Calculated properties

B2 AuSc
functional: AM05
lattice constant a: 3.356 Å
lab value: a = 3.369 Å (experimental lattice constant quoted from earlier work)

rock-salt ThN (space group Fm-3m, No. 225)
functional: BLYP
lattice constant a: 5.242 Å
lab value: a = 5.16 Å

Rh2VSn (space group I4/mmm)
functional: LAK
lattice constant a: 4.237 Å
lattice constant c: 7.147 Å
lab value: a = 4.062, c = 7.291 Å (diffraction)

L10 RhTi
functional: r²SCAN+D3
lattice constant a: 2.929 Å
lattice constant c: 3.376 Å
lab value: a = 4.173 Å (CuAu type)

AlB2-type NbB2 (space group P6/mmm, No. 191)
functional: HSE06+D3
lattice constant a: 3.066 Å
lattice constant c: 3.248 Å
lab value: a = 3.086, c = 3.318 Å (AlB2 type)

La3S4 (space group I-43d)
functional: LDA
lattice constant a: 8.548 Å
lab value: a = 8.748 Å (Th3P4 type)

perovskite RbMnF3 (space group Pm-3m)
functional: r²SCANh
lattice constant a: 4.221 Å
lab value: a = 4.242 Å (cubic perovskite)

thortveitite-type Mn2P2O7 (space group C2/m)
functional: r2SCAN
lattice constant a: 6.637 Å
lattice constant b: 8.570 Å
lattice constant c: 4.545 Å
cell angle β: 102.79 degrees
lab value: a = 6.62, b = 8.578, c = 4.538 Å (powder, 296 K, X-ray diffraction, on the paper's own axes)

body-centered cubic V
functional: PBEsol
lattice constant a: 2.959 Å
lab value: a = 3.027 Å (bcc, 293 K)

AlMnCu2 Heusler alloy
functional: revTPSS
lattice constant a: 5.854 Å
lab value: a = 5.947 Å (Heusler (AlMnCu2 type), polycrystal, melt-spun ribbon, X-ray diffraction)

NaSi3BO8 (space group P-1)
functional: optB86b-vdW
lattice constant a: 6.850 Å
lattice constant b: 7.208 Å
lattice constant c: 7.467 Å
cell angle α: 115.64 degrees
cell angle β: 100.72 degrees
cell angle γ: 106.78 degrees
lab value: a = 7.839, b = 12.373, c = 6.807 Å (triclinic feldspar, B ordered in T1o, single crystal, 300 K, C-1 setting, single-crystal X-ray diffraction, on the paper's own axes)

LaSbS2Br2 (space group P2_1/c, No. 14)
functional: PBE+D3
lattice constant a: 8.754 Å
lattice constant b: 9.179 Å
lattice constant c: 16.893 Å
cell angle β: 104.67 degrees